{"formula": "rhombohedral Nb3Ti5C8", "sg": "R3m, no. 160", "xc": "SG4", "remark": "doubtful: it includes the strain energy of another functional's geometry", "E_form [eV per atom]": -0.8}
{"formula": "monoclinic Sc2Zr2Fe2SiGe3", "sg": "Cm, no. 8", "xc": "PBEsol", "average volume per atom [Å^3/atom]": 16}
{"formula": "monoclinic MnPt2Pd6", "sg": "C2/m, no. 12", "xc": "PBEsol", "remark": "not the ground state", "E_form [eV per atom]": -0.1}
{"formula": "Ba2ScPd4Sb3", "sg": "P-4m2", "xc": "r²SCAN+SOC", "remark": "doubtful: it includes the strain energy of another functional's geometry", "E_form [eV per atom]": -0.9}
{"formula": "tetragonal TiNb3C2N2", "sg": "I4/mmm, no. 139", "case": "Sb_Nb (next to 2 C and 4 N), 1 in every 12 substituted", "xc": "PBEsol", "substitution energy E_sub [eV]": 5.8}
{"formula": "VWRh6", "sg": "P-6m2", "case": "Nb substituting for V, 1 in 6", "xc": "r²SCAN", "electronic density of states near the Fermi level (within about 0.4 eV) [states/eV per atom]": 0.666}
{"formula": "(110) tetragonal MgMo4Ir5 surface", "sg": "P4/mmm, no. 123", "case": "t_film = 7.8 Å", "xc": "HSE06", "remark": "doubtful", "electronic density of states near the Fermi level (within about 0.2 eV) [states/eV per atom]": 0.650}
{"formula": "cubic RhPtGe", "sg": "F-43m, no. 216", "xc": "LDA", "electronic density of states near the Fermi level (within about 0.2 eV) [states/eV per atom]": 0.369, "average electron speed at the Fermi level [10⁵ m/s]": 7.912}
{"formula": "orthorhombic SrThBr6", "sg": "Pmma, no. 51", "case": "2D form, 1-layer", "xc": "HLE17", "electron affinity (EA) [eV]": 6.7}
{"formula": "(100) orthorhombic BaEr2NiO5 surface", "sg": "Immm, no. 71", "case": "t_film = 3.7 Å", "xc": "r²SCAN+SOC", "ionization energy [eV]": 3.9}
{"formula": "tetragonal Nb6ON5", "sg": "I4/mmm, no. 139", "xc": "MACE-MPA-0 (machine-learned potential)", "E_form [eV per atom]": -0.9}
{"formula": "SrPd2Al", "sg": "R-3m", "case": "(10-10) surface, 10.0 Å film", "xc": "r²SCAN", "surface energy [J/m2]": 1.2}
{"formula": "trigonal Al3PAsSb", "sg": "P3m1, no. 156", "case": "Ge_Sb, ε_biaxial = +2.4%, strain plane (0001) in the ordered-cell basis, doping level 1/4", "xc": "r²SCAN0", "calculated gap between the highest occupied and lowest unoccupied levels [eV]": 0.000}
{"formula": "gahnite (zinc aluminate)", "case": "Ir_Al, 1 in every 8 substituted", "xc": "HSE06", "lattice parameter along the a axis [angstrom]": 8.145, "average distance from the dopant site to its 6 nearest neighbors [angstrom]": 2.047, "lattice volume change on a per-atom basis [%]": 2.368}
{"formula": "CaPd3Si2", "sg": "Imm2", "case": "Ta substituting for Ca (site 2 of 2), 1 in 6", "xc": "TM", "electronic density of states near the Fermi level (within about 0.4 eV) [states/eV per atom]": 0.448}
{"formula": "monoclinic MgSc6HfO12", "sg": "C2, no. 5", "case": "neutral Hf_Sc (site 2 of 4), 40-atom cell, chemical potentials of the pure elements", "xc": "r²SCAN+D3(BJ)-ATM", "ΔE_f [eV]": 1.5}
{"formula": "Sc3As2S", "case": "(010) surface slab, ≈8 Å thick, Sc → La substitution at the outermost Sc sites", "xc": "PBEsol", "average nearest-neighbor distance ⟨d_NN⟩ [angstrom]": 2.697, "thickness t measured between outermost atomic centres [angstrom]": 7.679, "distance from a substituted site to the nearest host atom in the film [angstrom]": 2.719}
{"formula": "HfNiGe", "sg": "P63mc", "case": "(10-10) surface, 7.0 Å film", "xc": "PBEsol", "surface energy [J/m2]": 2.4}
{"formula": "TiRh3", "sg": "Pm-3m", "case": "Ge substituting for Ti, 1 in 8", "xc": "HSE06", "electronic density of states near the Fermi level (within about 0.4 eV) [states/eV per atom]": 0.564}
{"formula": "(110) tetragonal Rh2CoAl3 surface", "sg": "P4/mmm, no. 123", "case": "t_film = 8.3 Å", "xc": "HISS", "magnetization M [μB/atom]": 0.2}
{"formula": "CaPt7Bi2P2", "sg": "I4/mmm", "case": "neutral Ca-on-Bi antisite, 24-atom cell, from the pure elements", "xc": "HSE06", "remark": "doubtful: it includes the strain energy of another functional's geometry", "ΔE_f [eV]": -1.6}
{"formula": "(311) cubic CmO2 surface", "sg": "Fm-3m, no. 225", "case": "t_film = 9.7 Å", "xc": "LDA+U", "remark": "doubtful", "work function Φ [eV]": 5.4}
{"formula": "zinc blende gallium antimonide", "sg": "F-43m, no. 216", "case": "Ag_Ga, 1 in every 16 substituted", "xc": "r²SCAN", "calculated largest gap near E_F [eV]": 0.277, "calculated gap between the highest occupied and lowest unoccupied levels [eV]": 0.000, "measured": "undoped GaSb (zincblende, F-43m): band gap 0.7 eV (300 K)"}
{"formula": "tetragonal Y2ScAlN4", "sg": "I-4, no. 82", "case": "O_N, doped with 6.25% oxygen", "xc": "rSCAN", "remark": "doubtful: the moment doesn't fit the electron count, so bands are partly filled on this k-mesh", "total magnetic moment per cell [μB]": 0.783, "maximum site-projected spin moment [μB]": 0.076}